First-principles data

Within HSEsol, BaZnGa (P63/mmc) (remark: without LO-TO splitting) is found to have a highest zone-center phonon of 183 cm-1.
Within Stillinger-Weber (force field), ordered HgS₀.₅Se₀.₅ (Pmn2₁) is found to have a lowest optical phonon at the zone centre (negative if imaginary) of 48.69 cm⁻¹.
Within WC, wurtzite GaAs (P63mc) is found to have a computed smallest direct gap of 0.419 eV. Experiment gives GaAs (zincblende, F-43m) a band gap of 1.42 eV (300 K, spectroscopic ellipsometry).
Within DFT (PBEsol), La₂AgGa₃ (P3m1) is found to have a bulk modulus of 68 GPa.
BaBeGeO₄ (Cm) was studied in r2SCAN meta-GGA, where its formation energy equals -2.63 eV/atom.
Within PET-OMAD-S (machine-learned potential), ordered NbZr₀.₅Ti₀.₅N₂ (P3m1) is found to have a shear modulus (Hill average) of 144.1 GPa, a Young's modulus (Hill average) of 366.4 GPa, an elastic constant C11 of 467.7 GPa, an elastic constant C12 of 167.4 GPa, an elastic constant C13 of 161.5 GPa and an elastic constant C33 of 488.1 GPa.
Within r2SCAN meta-GGA, Ca₂LaTaSe₆ (R3̄) is found to have a hole mass (harmonic mean over directions) of 0.348 m_e.
Within PET-OMAD-S (machine-learned potential), Sr₃In₄ (Immm) (remark: without LO-TO splitting) is found to have a highest zone-center phonon of 160 cm-1.
Within DFT (PBEsol), Cu2CdSnSeTe3 (Cm) (+3% uniaxial strain along [010]) is found to have a lowest optical phonon at the zone centre (negative if imaginary) of 41.77 cm⁻¹.
SrHfV₂O₈ (C2/m) was studied in r2SCAN meta-GGA, where its volume equals 15.3 Å³/atom.
Within LDA (VWN), RhPdCuAl (F4̄3m) is found to have a density of states within about 0.2 eV of the Fermi level of 0.278 states/eV per atom and a mean Fermi velocity of 6.300 10⁵ m/s.
Ti₂N₂O (Cmc2₁) was studied in GAM, where its lowest optical phonon at the zone centre (negative if imaginary) equals 117.9 cm⁻¹.
NiPtPd₈Bi₂ (C2/m) (at 6 GPa) was studied in DFT (PBEsol), where its density of states within about 0.4 eV of the Fermi level equals 0.843 states/eV per atom.
Ag2InGaO4 (P-6m2) was studied in r²SCAN+D3(BJ), where its computed smallest direct gap equals 1.646 eV.
Within r2SCAN meta-GGA, BaPbZnO₂Br₂ (Cm) is found to have a volume of 23.4 Å³/atom.
Within PET-OMat-S (machine-learned potential), Sn₂GePb₅ (P3m1) is found to have a lowest optical phonon at the zone centre (negative if imaginary) of 12.42 cm⁻¹.
Within SevenNet-l3i5 (machine-learned potential), Ga₂AlPAs₂ (P3m1) is found to have a bulk modulus of 67 GPa.
Within DFT-LDA, AlBrI₂ (P1̄) (remark: without LO-TO splitting) is found to have a highest zone-center phonon of 430 cm-1.
Rb₂HfCl₄Br₂ (I4/m) was studied in r2SCAN meta-GGA (remark: doubtful), where its electron effective mass equals 1.90 m_e.
Within PET-OMat-S (machine-learned potential), Zr₃CoNi₂Zn₃ (P6̄2m) is found to have a formation energy of -0.40 eV/atom.
hexagonal MoP was studied in DFT (PBEsol), where its elastic constant C13 equals 167.8 GPa, its elastic constant C33 equals 517.3 GPa, its elastic constant C44 equals 183.8 GPa, its Poisson's ratio (Hill average) equals 0.246, its longitudinal speed of sound in a polycrystal equals 7.617 km/s and its transverse speed of sound in a polycrystal equals 4.422 km/s.
CaIn₂PbCl₆ (R3) was studied in HSE06 hybrid DFT, where its computed smallest direct gap equals 4.270 eV.
Within TM, IrCu (P4/nmm) (on the lattice of AgCu) (remark: doubtful: the cell isn't fully relaxed) is found to have a density of states within about 0.2 eV of the Fermi level of 0.743 states/eV per atom and a mean Fermi velocity of 3.132 10⁵ m/s.
ordered Ba₀.₂₅Ca₀.₇₅Al₂ (P3m1) was studied in DFT (PBEsol), where its resistivity at 300 K equals 30.0 μΩ cm.